formula, space group, system, method, remark, formation energy from the elements [eV/atom], experiment
TaNb₃O₈F₄, Pmm2, -, SevenNet-0 (machine-learned potential), -, -2.80, -
Ba₂PtSi, R3m, -, SevenNet-0 (machine-learned potential), -, -0.83, -
SrIrIn₄, Pmma, -, r2SCAN+rVV10, doubtful: it includes the strain energy of another functional's geometry, -0.48, -
CuGe2P3, Imm2, -, PBEsol, -, -0.11, -
WCr₄, I4/m, -, r²SCAN, doubtful: the reference from which the result counts may be unsound, 0.27, -
LaPtGa₂, Cmcm, -, MACE-MPA-0 (machine-learned potential), -, -0.93, -
YIrSi, Pnma, -, HSE06, doubtful: it includes the strain energy of another functional's geometry, -1.22, -
Zr8NbMoGa6, I-42m, -, PBEsol, -, -0.54, -
Ca₂LaBiO₆, R-3, -, WC, doubtful: it includes the strain energy of another functional's geometry, -2.43, -
CuPSe, Pnma, -, HSE06, doubtful: it includes the strain energy of another functional's geometry, -0.21, -
InGa2P2Sb, Cm, -, PET-OMAD-S (machine-learned potential), -, -0.23, -
YZr₂Zn, P4mm, -, BEEF-vdW, doubtful: it includes the strain energy of another functional's geometry, -0.11, -
TiSn₄S₅Se₅, Cm, -, HSE06+D3(BJ), doubtful: it includes the strain energy of another functional's geometry, -0.67, -
Mg2Rh3Ge2, R-3m, -, r2SCAN+SOC, doubtful: it includes the strain energy of another functional's geometry, -0.56, -
In₃Se₄, P-43m, -, r²SCAN, -, -0.59, -
Ga₄Al₂PBi₄Sb, P1, -, PET-OMat-S (machine-learned potential), -, -0.01, -
Ag₄CuAuV₂Te₈, I-4m2, -, PBEsol, -, -0.13, -
Ag₂Zn₂TeO₆, C2/m, -, MACE-MPA-0 (machine-learned potential), -, -1.07, -
TiSnPtS₆, Cm, "atomically thin sheet, 1 layer thick", r2SCAN+rVV10, -, -0.80, -
WGeAs, C2/m, -, optB88-vdW, doubtful: it includes the strain energy of another functional's geometry, 0.08, -
Nb₂WB₆, R-3m, -, PBEsol, -, -0.58, -
gallium antimonide (GaSb), I-4m2, -, LDA, doubtful: it includes the strain energy of another functional's geometry, 0.03, GaSb (F-43m): formation enthalpy -41.9 kJ/mol
MoGaO₄, I4₁/a, -, r²SCAN, -, -2.01, -
zinc gallium selenide (ZnGa₂Se₄), Fd-3m, -, HSE06, -, -0.63, -
PTO (PbTiO₃), C2/m, -, HSE06, -, -2.34, "PbTiO3 (tetragonal, P4mm): formation enthalpy -1145.2 kJ/mol, or -2.3738 eV/atom (298 K)"
ZrPt₄Hg₄, I4/mmm, -, r2SCAN-L, doubtful: it includes the strain energy of another functional's geometry, 0.00, -
TaMo₃Ge₄Si₄, Pm, -, PBEsol, -, -0.37, -
In3AlP2Sb2, Amm2, -, BEEF-vdW, doubtful: it includes the strain energy of another functional's geometry, -0.14, -
Hf₃Ru₄Al, Pmmm, -, PBEsol, -, -0.74, -
PtNi₃Al₄, I4/mmm, -, BEEF-vdW, doubtful: it includes the strain energy of another functional's geometry, -0.72, -
MgPd₂Cu, Fm-3m, -, r²SCAN, -, -0.48, -
cobalt aluminide (CoAl), P2₁3, -, LDA, doubtful: it includes the strain energy of another functional's geometry, -0.50, "CoAl (Pm-3m): formation enthalpy -26.4 kcal/mol, or -0.572 eV/atom (298 K)"